Simulation summary

compound  symmetry  case  method  result  measured
Nb1 W1  P4/mmm, no. 123  periodic 3/3 multilayer  r2SCAN+D3(BJ)-ATM  average volume per atom 17 Å3/atom  -
Hf1 S2 Se2 W1  P3m1, no. 156  periodic 1/1 multilayer  r²SCAN  average DOS within approximately ±0.4 eV of the Fermi level 0.149 states/eV per atom  -
Ge1 O4 Si1  P2₁, no. 4  -  PBEsol  heat of formation -2.2 eV/atom  -
Cu3 Se2  P4mm, no. 99  -  PBE  average volume per atom 17 Å3/atom  Cu3 Se2 (P-421m): volume = 17.56 Å³/atom (diffraction)
Al1 Ga1 In2 O6  P-6m2, no. 187  periodic 1/1 multilayer  MACE-MPA-0+D3(BJ) (machine-learned potential)  bulk elastic modulus 176 GPa  -
Al2 As1 Sb1  R3m, no. 160  -  revTPSS  average electron effective mass 0.12 m_0  -
indium sesquioxide  P-3m1, no. 164  -  PBEsol  average volume per atom 12 Å3/atom  In2O3 (R-3c): volume = 12.61 Å³/atom (diffraction)
Al1 As2 Ga2 In1 N2  P3m1, no. 156  periodic 1/1 multilayer  PBE  average DOS within approximately ±0.4 eV of the Fermi level 0.207 states/eV per atom  -
LaYLuAlO6  R3  2 + 2 superlattice  r²SCAN  average volume per atom 13 Å3/atom  -
N2 Ta1 W1  P-6m2, no. 187  -  PW91  average DOS within approximately ±0.4 eV of the Fermi level 0.401 states/eV per atom  -
molybdenum diselenide  -  2D sheet, parallel-stacked bilayer, Se on top of Se  PET-OMat-S+D3(BJ) (machine-learned potential)  interlayer binding energy E_b of the two sheets 0.370 J m-2  -
Ga2 N1 P1 V4  P-6m2, no. 187  periodic 2/2 multilayer  PBE  heat of formation -0.5 eV/atom  -
molybdenum(IV) sulfide  -  2D sheet  LDA  IP 6.0 eV  -
C2 Ta1 Ti1 V1 W1  Pm, no. 6  periodic 1/1 multilayer  SCAN  calculated bandgap 0.0 eV  -
1T-SnSSe  -  -  PET-MAD-S 1.6+D3(BJ) (machine-learned potential)  average volume per atom 24 Å3/atom  -
L12 Fe3Pt  Pm-3m  -  EAM (force field)  average volume per atom 12 Å3/atom  volume = 14.49 Å³/atom (diffraction)
cesium magnesium tribromide  P6₃/mmc, no. 194  -  vdW-DF-cx  average electron effective mass 0.29 m_0  -
B2 Co1 Ni1  Amm2, no. 38  -  SevenNet-l3i5 (machine-learned potential)  isotropic shear modulus μ (Hill approximation) 91.83 GPa; isotropic Young's modulus in the Voigt–Reuss–Hill (VRH) scheme 248.9 GPa; highest Gamma-point phonon wavenumber of the calculated cell 691.6 cm-1  -
Al1 Ga1 N2  P3m1, no. 156  periodic 2/2 multilayer  PET-OMat-S (machine-learned potential)  average volume per atom 11 Å3/atom  -
Ga1 In1 Sb2  P-4m2, no. 115  periodic 3/3 multilayer  PET-OMat-S (machine-learned potential)  isotropic shear modulus μ (Hill approximation) 21.73 GPa; isotropic Young's modulus in the Voigt–Reuss–Hill (VRH) scheme 55.08 GPa; Poisson's ratio (Hill) 0.268; Vickers hardness predicted by an empirical model 3.281 GPa; aggregate compressional wave velocity V_P 3.577 km s⁻¹; aggregate shear-wave velocity V_S 2.015 km s⁻¹  -
Lu2Au2SnGe  P3m1  1 + 1 superlattice  LDA  average DOS within approximately ±0.4 eV of the Fermi level 0.171 states/eV per atom  -
Sc1 Se2 Tl1  R-3m, no. 166  -  GW (G0W0 from PBEsol)  calculated bandgap 1.0 eV  -
Ag1 Cu1 Pd1 Sn1  Pmn2₁, no. 31  -  rSCAN  average DOS within approximately ±0.4 eV of the Fermi level 0.343 states/eV per atom  -
As1 In4 P1 Sb2  P-42m, no. 111  periodic 1/1 multilayer  PET-MAD-S 1.6 (machine-learned potential)  bulk elastic modulus 51 GPa  -